Computed values

[r2SCAN] Pb3Zr2TiO9 (P3m1): mean atomic volume = 13.9 Å3/atom
[r2SCAN] Ac2BiIrO8 (P-1): mean atomic volume = 16.3 Å3/atom
[r2SCAN] Mn2CoGa (Imm2, no. 44): mean atomic volume = 13.1 Å3/atom
[r2SCAN] Ag3Sc3HfS8 (C2/m, no. 12): mean atomic volume = 21.2 Å3/atom
[r2SCAN] MgBeSe2 (I-42d, no. 122): mean atomic volume = 21.3 Å3/atom
[r2SCAN] SrZr(BO3)2 (R-3, no. 148): mean atomic volume = 12.2 Å3/atom
[r2SCAN] CaBi2O6 (P4_2/mnm, no. 136): mean atomic volume = 14.1 Å3/atom
[r2SCAN] NaLi2AsO4 (Pmn2_1, no. 31): mean atomic volume = 11.4 Å3/atom
[r2SCAN] TcO2 (P21/c): mean atomic volume = 10.8 Å3/atom
[r2SCAN+U+rVV10] NH4NiPO4·H2O (Pmn2_1, no. 31): mean atomic volume = 8.1 Å3/atom
[r2SCAN+rVV10] CdInAsS (R3m, no. 160): mean atomic volume = 26.7 Å3/atom
[r2SCAN] Lu11Y5O24 (C2): mean atomic volume = 14.2 Å3/atom
[r2SCAN+rVV10] Ba(OH)Cl·2H2O (P4/nmm, no. 129): mean atomic volume = 11.4 Å3/atom
[r2SCAN] Ca2InN (Cmcm, no. 63): mean atomic volume = 22.0 Å3/atom; vs measured: volume = 22.16 Å³/atom (diffraction)
[r2SCAN] Ac (Fm-3m, no. 225): mean atomic volume = 46.2 Å3/atom
[r2SCAN+rVV10] BaGaAlS4 (P4/nbm, no. 125): mean atomic volume = 25.4 Å3/atom
[r2SCAN] Ag3RhF6 (C2/m, no. 12): mean atomic volume = 13.8 Å3/atom
[r2SCAN] Na3NiH5 (Cmcm, no. 63): mean atomic volume = 10.7 Å3/atom
[r2SCAN+rVV10] W2MoTe2Se4 (P3m1, no. 156): mean atomic volume = 22.9 Å3/atom
[r2SCAN] AgZn2GaSe4 (Pm, no. 6): mean atomic volume = 24.0 Å3/atom
[r2SCAN] Li2PbGeS4 (I-42m, no. 121): mean atomic volume = 20.9 Å3/atom
[r2SCAN+rVV10] HgSnS (P3m1, no. 156): mean atomic volume = 28.8 Å3/atom
[r2SCAN] Sr2HoSbO6 (P21/c): mean atomic volume = 14.0 Å3/atom
[r2SCAN] MgSnF6 (R-3, no. 148): mean atomic volume = 13.4 Å3/atom